Simulation summary

1. AuCuV2Se4 [P-6m2], at 5 GPa: DFT (PBE) a-axis length 3.253 Å, cell length c 15.82 Å, crystal density 7.766 g/cm3, average nearest-neighbor distance 2.389 Å, smallest first-neighbour distance of vanadium 2.443 Å, maximum first-shell V–neighbour separation r_max 2.455 Å
2. CoCu2 [I4/mmm]: DFT (PBEsol) a-axis length 2.452 Å, cell length c 11.02 Å, crystal density 9.329 g/cm3, average nearest-neighbor distance 2.452 Å, smallest first-neighbour distance of cobalt 2.452 Å, maximum first-shell Co–neighbour separation r_max 2.515 Å
3. CsTlCoO2 [Cccm, orthorhombic]: PBE+U a-axis length 10.25 Å, cell parameter along the b axis 11.74 Å, cell length c 6.734 Å
4. PdNi3Ge4 [Pm, monoclinic], uniaxial strain ε = -1% along [100]: DFT (PBEsol) a-axis length 5.371 Å, cell parameter along the b axis 3.492 Å, cell length c 5.884 Å, crystal density 8.622 g/cm3, average nearest-neighbor distance 2.361 Å, smallest first-neighbour distance of germanium 2.297 Å
5. CoB [Pnma, orthorhombic]: DFT (PBEsol) a-axis length 5.078 Å, cell parameter along the b axis 3.050 Å, cell length c 3.884 Å, crystal density 7.702 g/cm3, average nearest-neighbor distance 1.953 Å [observed: a = 5.25, b = 3.042, c = 3.956 Å (powder X-ray diffraction, on the paper's own axes), density 7.25 g/cm³ (orthorhombic)]
6. SrTlMn2F7 [Imma, orthorhombic]: PBE+U a-axis length 7.734 Å, cell parameter along the b axis 8.202 Å, cell length c 11.38 Å
7. ordered In0.5Ga0.5AlO3 [Cm, monoclinic]: DFT (PBE) a-axis length 12.49 Å, cell parameter along the b axis 3.095 Å, cell length c 5.948 Å, crystal density 4.964 g/cm3, average nearest-neighbor distance 1.866 Å, ∠(a, c) of the conventional cell 103.2 deg
8. Fe2B [I4/mcm, tetragonal], spins antiparallel between neighbouring (001) planes: DFT-LDA a-axis length 4.937 Å, cell length c 4.008 Å, crystal density 8.328 g/cm3, average nearest-neighbor distance 2.075 Å [observed: Fe2B (I4/mcm): a = 5.109, c = 4.249 Å; Fe2B (tetragonal, I4/mcm): density 7.3 g/cm³]
9. Ca4PSbO [I4mm], -0.8% biaxial strain in the (001) plane: DFT (PBEsol) a-axis length 4.490 Å, cell length c 15.94 Å, crystal density 3.399 g/cm3, average nearest-neighbor distance 2.560 Å, smallest first-neighbour distance of phosphorus 2.865 Å, maximum first-shell P–neighbour separation r_max 3.214 Å
10. CoPtNi2Si4 [Pm], +2% biaxial strain in the (001) plane: r2SCAN meta-GGA a-axis length 5.290 Å, cell parameter along the b axis 3.451 Å, cell length c 5.636 Å, crystal density 7.807 g/cm3, average nearest-neighbor distance 2.293 Å, smallest first-neighbour distance of silicon 2.230 Å
11. AuSbPBr [P3m1], at 2 GPa: PBE+D3(BJ) a-axis length 3.572 Å, cell length c 17.55 Å, crystal density 7.355 g/cm3, average nearest-neighbor distance 2.479 Å, maximum first-shell Au–neighbour separation r_max 2.582 Å, (V − V_0)/V_0 -4.321 %
12. Ni3Bi2S2 [C2/m]: DFT (PBE) a-axis length 11.15 Å, cell parameter along the b axis 8.129 Å, cell length c 8.019 Å, crystal density 8.341 g/cm3, average nearest-neighbor distance 2.346 Å, ∠(a, c) of the conventional cell 133.9 deg [observed: a = 11.066, b = 8.085, c = 7.965 Å (powder and single-crystal X-ray diffraction, on the paper's own axes); Ni3Bi2S2 (parkerite, Pmc21): density 8.4 g/cm³]